DFT results

crystal, space group, method, volume per atom [A^3/atom], experiment
orthorhombic IrCaAs, No. 26, DFT (r2SCAN), 20.9, -
cubic PtCeBa2O6, No. 225, DFT (r2SCAN), 15.0, volume 14.86 Å³/atom (diffraction)
tetragonal GeSi2O6, No. 122, DFT (PBE), 15.7, -
K2NiF4-type CdRb2Cl4, -, r2SCAN+rVV10, 30.8, -
Ni2Se2BrCl, Pmm2, r2SCAN+rVV10, 20.1, -
monoclinic CeBa2O4, No. 14, DFT (r2SCAN), 19.0, -
orthorhombic PdCs3Br, No. 63, optB86b-vdW, 46.6, -
HgCd2I6, F222, DFT (PBE), 82.5, -
Mg2ZnN2, P3m1, hybrid DFT (HSE06), 11.3, -
tetragonal Zn4AgRh3, No. 123, DFT (r2SCAN), 13.7, -
orthorhombic TaTi2ZrB6, No. 38, DFT (r2SCAN), 10.0, -
tetragonal AlZr4As, No. 97, DFT (r2SCAN), 20.2, -
orthorhombic Gd2Si2B3, No. 71, DFT (PBE), 15.4, -
Na2Nb3Se6, P-62m, DFT (PBE), 22.6, -
Ca2Ru3Rh3B4, P6/mmm, DFT (PBEsol), 12.8, -
orthorhombic TaRbCs2S4, No. 62, hybrid DFT (HSE06), 36.4, -